Calculated properties

When the (110) tetragonal LaScAl2 surface [P4/mmm] (t_film = 10.0 Å) is calculated with MGGAC, the WF is 2.92 eV.
We ran HISS on the (010) monoclinic Rb2SrSn2Se4 surface [C2/m] (t_film = 6.3 Å) (remark: doubtful: it includes the strain energy of another functional's geometry) and found that its surface energy per unit area is 0.35 J m-2.
When the (010) surface of BiSb3Te6 [P21/m] (8.5 Å film) is calculated with HISS, the E_vac − E_CBM is 4.21 eV.
We ran HSE06 on Sc_i[0] in tetragonal Sc2TiGa9 [P4/mmm] (24-atom supercell, referenced to the pure elements) (remark: doubtful: it includes the strain energy of another functional's geometry) and found that its ΔEf is 3.15 eV.
We ran PBEsol on Mg_In (site 1 of 6) in trigonal In6N3PAs2 [P3m1] (site fraction 1/18) and found that its substitutional energy is -0.64 eV.
When monoclinic Mn5BeTe6 [Cm] is calculated with HSE06 (remark: not the ground state), the mean atomic volume is 31.0 Å3/atom.
We ran r2SCAN on the (010) surface of Cs4RuO4 [C2/m] (13.2 Å film) and found that its E_vac − E_CBM is 2.66 eV.
We ran rev-vdW-DF2 on the (100) surface of Rh3Ga [Pmmn] (8.7 Å film) and found that its WF is 5.16 eV.
We ran TM on the (001) cubic MoPd12 surface [Im-3] (t_film = 11.0 Å) and found that its computed energy band gap is 0.00 eV.
We ran vdW-DF2 on cubic PdBiS [P213] and found that its electronic density of states near the Fermi level (within about 0.4 eV) is 0.408 states/eV per atom.
We ran r2SCAN on Sc_Zr in tetragonal Zr2IrCo [P4/mmm] (site fraction 1/16) (remark: not the ground state) and found that its substitutional energy is -0.34 eV.
We ran MS0 on Ru_Al[0] in rhombohedral TiNb2Ru4Al [R-3m] (32-atom supercell, referenced to the pure elements) (remark: doubtful: it includes the strain energy of another functional's geometry) and found that its ΔEf is 2.81 eV.
We ran r2SCAN+D3(BJ)-ATM on the (010) monoclinic Y2LuScO6 surface [P21/c] (t_film = 10.9 Å) and found that its ionization energy is 5.59 eV.
We ran PET-OMAD-S (machine-learned potential) on orthorhombic Rh3Zn2Al [Cmmm] and found that its mean atomic volume is 13.1 Å3/atom.
In experiments on CuGaCr4S8 (F-43m), the ordered moment is 2.47 μB (for Cr, 2 K, powder neutron diffraction). When breathing pyrochlore CuGaCr4S8 is calculated with r2SCAN+rVV10 (remark: not the ground state), the largest atomic spin magnetic moment is 2.884 μB.
We ran r2SCAN on S substituting for O in CaIrO3 [P6322] (1 in 18) and found that its electronic density of states near the Fermi level (within about 0.4 eV) is 0.393 states/eV per atom.